[DFT-PBE] SnPbGe2 [R3m]: atomic volume = 31.5 Å^3/atom
[rev-vdW-DF2] VNbTe4 [P-6m2], at 4 GPa: atomic volume = 23.9 Å^3/atom
[rev-vdW-DF2] ordered HgSe0.5Te0.5 [#115]: atomic volume = 33.8 Å^3/atom
[DFT (LDA)] AlCu [P-6m2], +2.4% biaxial strain in the (0001) plane: atomic volume = 13.3 Å^3/atom; vs experimental value: unstrained AlCu (C2/m): volume 14.03 Å³/atom (diffraction)
[PET-OMat-S (machine-learned potential)] ordered Cd0.25Zn0.75O [#8], biaxially strained by +1.2% in the (001) plane: atomic volume = 13.6 Å^3/atom
[SevenNet-0 (machine-learned potential)] La2NiZnSb4 [P-4m2], -2.4% biaxial strain in the (110) plane: atomic volume = 24.6 Å^3/atom
[DFT-PBEsol] MoAl2 [#225]: atomic volume = 18.2 Å^3/atom
[non-SCC DFTB (tight binding)] β-Si3N4: atomic volume = 10.5 Å^3/atom; vs experimental value: volume 10.39 Å³/atom (200 K, diffraction)